Computed values

| Formula | Space group | System | experiment | Functional | V/N [Å³ per atom] |
|---|---|---|---|---|---|
| C26H18Se2 | P-1 | at p = 4 GPa | C26H18Se2 (P-1) at ambient pressure: volume 11.06 Å³/atom (292 K, diffraction) | rVV10 | 9 |
| ZrRb2I3Br3 | R-3m | at p = 3 GPa | - | r2SCAN meta-GGA | 34 |
| BiCuS2 | R-3m | - | BiCuS2 (Pnma): volume 21.81 Å³/atom (diffraction) | DFT (PBEsol) | 19 |
| Ca4N4ClF | C2 | - | - | SevenNet-l3i5 (machine-learned potential) | 17 |
| AlAu6La2 | P-3m1 | - | - | optB88-vdW | 22 |
| CuBC4N4 (copper(I) tetracyanoborate) | P-43m | - | - | TM | 16 |
| CrLiRb2I6 | P-3m1 | - | - | HSE06 hybrid DFT | 40 |
| Sc4GaSeS2 | P2/m | - | - | vdW-DF2 | 21 |
| Ir3La4Si | Pmm2 | at p = 3 GPa | - | r2SCAN meta-GGA | 24 |
| Ag2ErLaSi2 | P-3m1 | - | - | DFT (PBEsol) | 21 |
| Bi2AuZr6 | P-62m | - | - | r2SCAN meta-GGA | 23 |
| C7H3ClN2O2 | P-1 | at 3 GPa | C7H3ClN2O2 (P-1) at ambient pressure: volume 12.91 Å³/atom (294 K, diffraction) | r2SCAN+D3(BJ) | 10 |